Simulation summary

Within r2SCAN meta-GGA, Fe3Ni4Ga (P4/mmm) is found to have a maximum local magnetic moment of 3.06 μB, a magnetisation μ_0M of 1.43 T, an abs(P(E_F)) of 50 % and an energy by which FM order is favored over the best competing order of 38 meV per magnetic atom.
Ag16PtTa15O48 (R-3) was studied in r2SCAN meta-GGA, where its maximum local magnetic moment equals 0.12 μB, its magnetisation μ_0M equals 0.01 T and its energy by which FM order is favored over the best competing order equals 7 meV per magnetic atom.
Sr8Pa3IrF44 (P1) was studied in r2SCAN meta-GGA (remark: the magnetic order is undecided), where its maximum local magnetic moment equals 0.52 μB, its magnetisation μ_0M equals 0.03 T and its energy by which FM order is favored over the best competing order equals 0.0 meV per magnetic atom.
eta-carbide-type W3Fe3N was studied in r2SCAN meta-GGA, where its maximum local magnetic moment equals 2.69 μB, its magnetisation μ_0M equals 1.09 T, its abs(P(E_F)) equals 1 % and its energy by which FM order is favored over the best competing order equals 75 meV per magnetic atom. Experiment gives W3Fe3N (Fd-3m) a saturation moment per atom of 0.326 μB (eta-6 carbide type, polycrystal, 5 K, SQUID magnetometry).
Nd6P4Te (Cmcm) was studied in r2SCAN meta-GGA (remark: 4f moments left out; the magnetic order is undecided), where its maximum local magnetic moment equals 0.06 μB, its magnetisation μ_0M equals 0.03 T and its abs(P(E_F)) equals 7 %.
Within r2SCAN meta-GGA, Ni4In (I4/m) is found to have a maximum local magnetic moment of 0.45 μB, a magnetisation μ_0M of 0.30 T, an abs(P(E_F)) of 58 % and an energy by which FM order is favored over the best competing order of 13 meV per magnetic atom.
Within r2SCAN meta-GGA, Ti5Sn (Cmcm) is found to have a maximum local magnetic moment of 0.78 μB, a magnetisation μ_0M of 0.00 T and an abs(P(E_F)) of 0.00 %.
Within r2SCAN meta-GGA, HfZr2Mn8Al (P3m1) is found to have a maximum local magnetic moment of 3.23 μB, a magnetisation μ_0M of 0.00 T, an abs(P(E_F)) of 0.00 % and an energy by which FM order is favored over the best competing order of -205 meV per magnetic atom.
Sc3CoIn2 (P4/mmm) was studied in r2SCAN meta-GGA, where its maximum local magnetic moment equals 1.61 μB, its magnetisation μ_0M equals 0.04 T, its abs(P(E_F)) equals 18 % and its energy by which FM order is favored over the best competing order equals -12 meV per magnetic atom.
Mn2Ru3Al4 (P-3m1) was studied in r2SCAN meta-GGA, where its maximum local magnetic moment equals 3.42 μB, its magnetisation μ_0M equals 0.00 T, its abs(P(E_F)) equals 0.00 % and its energy by which FM order is favored over the best competing order equals -195 meV per magnetic atom.
Within r2SCAN meta-GGA, SrCeIr4Ge4 (P4/mmm) (remark: the magnetic order is undecided) is found to have a maximum local magnetic moment of 0.97 μB, a magnetisation μ_0M of 0.00 T, an abs(P(E_F)) of 0.00 % and an energy by which FM order is favored over the best competing order of -3 meV per magnetic atom.
Within r2SCAN meta-GGA, ErFeO3 (Pnma) (remark: 4f moments left out) is found to have a maximum local magnetic moment of 3.80 μB, a magnetisation μ_0M of 0.00 T and an energy by which FM order is favored over the best competing order of -279 meV per magnetic atom. In the lab, it shows an ordered moment of 5.8 μB (orthorhombic perovskite, for Er, neutron diffraction) and a saturation magnetisation of 0.0081 T (orthoferrite, weak net moment).
K3Ta2O7 (I4/mmm) was studied in r2SCAN meta-GGA (remark: the magnetic order is undecided), where its maximum local magnetic moment equals 0.39 μB, its magnetisation μ_0M equals 0.07 T, its abs(P(E_F)) equals 96 % and its energy by which FM order is favored over the best competing order equals 0.0 meV per magnetic atom.
Sc2Sb (P4/nmm) was studied in r2SCAN+rVV10 (remark: the magnetic order is undecided), where its maximum local magnetic moment equals 0.31 μB, its magnetisation μ_0M equals 0.07 T, its abs(P(E_F)) equals 11 % and its energy by which FM order is favored over the best competing order equals 2 meV per magnetic atom.
Within r2SCAN+U, Sr16ScCr7Sb8O48 (I4/m) is found to have a maximum local magnetic moment of 2.44 μB, a magnetisation μ_0M of 0.04 T and an energy by which FM order is favored over the best competing order of -3 meV per magnetic atom.
Within HSE06 hybrid DFT, V2WO6 (P42/mnm) is found to have a maximum local magnetic moment of 1.52 μB, a magnetisation μ_0M of 0.00 T and an energy by which FM order is favored over the best competing order of -30 meV per magnetic atom. In experiments on it, the ordered moment is 0.9 μB (for V, neutron powder diffraction).